Simulation summary

At the MACE-MPA-0 (machine-learned potential) level, InAlNSb in #156 shows an E_form of -0.07 eV per atom.
At the GGA-PBE level, RuCoSi4 in #166 (pressurized to 8 GPa) shows a N(E) within ~0.4 eV of E_F of 0.397 states/eV per atom.
According to GGA-PBEsol, GeSiO4 in #65 (+1% (001) biaxial strain) has a lattice parameter along the a axis of 6.123 Å, a unit-cell edge length b of 6.191 Å, a c-axis lattice parameter of 2.770 Å, a theoretical density of 5.211 g/cm3, an avg. NN distance r_NN of 1.816 Å and a shortest O–X distance (X in the first shell) of 1.797 Å.
According to PBE0@PBE, SnGeO4 in #30 (under biaxial strain of +3% in the (001) plane, other dimensions fixed) has a calculated E_g of 2.99 eV.
According to GGA-PBE, CsAlSeTe in Fmmm has a CBM effective mass of 0.46 m_0.
According to HSE06@PBE, monoclinic ZrO2 in P21/c has a calculated E_g of 5.58 eV. Measurements on it find a band gap of 5.5 eV.
According to GFN1-xTB (tight binding), WZ AlAs has an elastic stiffness constant C44 of 22.07 GPa, a Poisson's ratio (Hill) of 0.321, an empirically predicted hardness H_V of 4.142 GPa, a longitudinal sound speed in the polycrystalline material of 5.159 km/s, a speed of sound (shear waves, polycrystal) of 2.652 km/s and a Debye temperature Θ_D from the average sound velocity of 317.1 K. In the lab, AlAs (F-43m) shows a longitudinal speed of sound of 5.7 km/s (approximate, derived from GaAs/AlAs superlattice line frequencies with elastic model, along growth axis, Raman folded acoustic phonons). In the lab, AlAs (cubic, F-43m) shows a Debye temperature of 417 K (300 K). In the lab, AlAs (sphalerite, F-43m) shows a microindentation hardness of 5 GPa (50 g load). In the lab, AlAs (zincblende, F-43m) shows a Poisson's ratio of 0.3.
According to GGA-PBE, Pb2NbRuO6 in #123 (-1.5% (001) biaxial strain) has a lattice parameter along the a axis of 3.992 Å, a c-axis lattice parameter of 8.098 Å, a theoretical density of 9.063 g/cm3, an avg. NN distance r_NN of 2.135 Å, a shortest Ru–X distance (X in the first shell) of 1.996 Å and a largest Ru–ligand distance in the first coordination shell of 2.057 Å.
At the SevenNet-0 (machine-learned potential) level, LiAg2H6 in #150 (under biaxial strain of +3% in the (10-10) plane, other dimensions fixed) shows a strain energy of 5.563 meV per atom and a mean in-plane stress (negative in compression) of 3.981 GPa.
At the GGA-PBE level, MgCoO2 in P3m1 (remark: not the ground state) shows a Voigt–Reuss–Hill shear modulus of 38.58 GPa, a VRH Young's modulus of 104.9 GPa, an elastic stiffness constant C11 of 186.0 GPa, an elastic stiffness constant C12 of 107.9 GPa, an elastic stiffness constant C13 of 90.17 GPa and an elastic stiffness constant C33 of 179.4 GPa.
At the GGA-PBE level, VW in #65 (+2% (001) biaxial strain) (remark: doubtful: it includes the strain energy of another functional's geometry) shows a strain energy of 0.629 meV per atom.
According to HSE06@PBE, CdGeO3 in R-3c (+1% biaxial strain in the (0001) plane) has a calculated lowest direct bandgap of 2.526 eV.
According to rev-vdW-DF2, MgGeO2 in #36 has an E_form of -1.91 eV per atom.
At the SevenNet-0 (machine-learned potential) level, MgCuO2 in #156 shows a volume of 11.9 Å³/atom.
According to r²SCAN, AgAl3 in #221 (remark: doubtful: it includes the strain energy of another functional's geometry) has an E_form of 0.08 eV per atom.
At the GGA-PBEsol level, CaSrNF in #160 (+1% (0001) biaxial strain) shows a low-frequency dielectric constant of 22.4.
At the MACE-MPA-0 (machine-learned potential) level, Ca4As2Se in #187 shows an E_form of -1.15 eV per atom.
According to PBE+D3(BJ), Ru2Cl3Br3 in Pm (+1% biaxial strain in the (001) plane, other dimensions held) has a calculated E_g of 0.00 eV.
At the GGA-PBEsol level, CaAgZn in C2/m (-0.75% biaxial strain in the (001) plane) shows a calculated E_g of 0.00 eV.
According to EAM (force field), TiTaCo2 in #123 (remark: without LO-TO splitting) has a highest phonon wavenumber at q = 0 (without LO–TO splitting) of 290 cm^-1.
At the GGA-PBEsol level, Mg5ZnO6 in #157 (pressurized to 5 GPa) shows a volume of 11.4 Å³/atom.
At the PBE+D3(BJ) level, Hf4SSe6Te in #156 shows a volume of 24.3 Å³/atom.
According to GGA-PBEsol, CoPtSi4 in #141 has a volume of 14.1 Å³/atom.
According to PET-MAD-S 1.6 (machine-learned potential), Sr2NCl in #166 (-4.5% (0001) biaxial strain) (remark: without LO-TO splitting) has a highest phonon wavenumber at q = 0 (without LO–TO splitting) of 426 cm^-1.